Computed values

Q: What does r2SCAN give for Sc4Cu3Au (Im-3m)?
A: The formation energy from the elements is -0.43 eV per atom.

Task: estimate the PET-OMAD-S (machine-learned potential) result for Ir$_3$Pd (Pm$\bar{3}$m, no. 221).
Answer: formation energy from the elements 0.16 eV per atom

Q: What does PBEsol give for Nb2ZrCN2 (P3m1)?
A: The formation energy from the elements is -1.19 eV per atom.

Q: What does PET-OMat-S+D3(BJ) (machine-learned potential) give for ordered Sc$_{0.5}$In$_{0.5}$N (P3m1, no. 156)?
A: The formation energy from the elements is -0.92 eV per atom.

Task: estimate the PET-MAD-S 1.6 (machine-learned potential) result for CN$_2$Nb$_2$Ti (I4/mmm, no. 139).
Answer: formation energy from the elements -1.24 eV per atom

Task: estimate the PBEsol result for CdSe (Fm$\bar{3}$m, no. 225).
Answer: formation energy from the elements -0.47 eV per atom
Experimentally, CdSe (α, P63mc) has a formation enthalpy of -143.8 kJ/mol (298.15 K, second law evaluation, transpiration vapour pressure).

Q: What does LDA give for YScInN3 (P3m1) (remark: doubtful: it includes the strain energy of another functional's geometry)?
A: The formation energy from the elements is -1.65 eV per atom.

Q: What does SevenNet-l3i5 (machine-learned potential) give for Co$_2$IrTa (P4/mmm, no. 123)?
A: The formation energy from the elements is -0.38 eV per atom.

Task: estimate the MACE-MPA-0 (machine-learned potential) result for hexagonal NiSb.
Answer: formation energy from the elements -0.28 eV per atom
Experiment gives it a formation enthalpy of -66.2 kJ/mol (NiAs type, 298 K).

Q: What does LDA give for CMoSiW (P3m1, no. 156)?
A: The formation energy from the elements is -0.12 eV per atom.

Task: estimate the PBE result for B2 PtSc (Pm$\bar{3}$m, no. 221).
Answer: formation energy from the elements -1.21 eV per atom
When PtSc (Pm-3m) is measured, the formation enthalpy is -209.6 kJ/mol, or -1.086 eV/atom.

Q: What does r2SCAN give for Mg$_3$PbSe$_4$ (Pm$\bar{3}$m, no. 221) (remark: doubtful: it includes the strain energy of another functional's geometry)?
A: The formation energy from the elements is -1.14 eV per atom.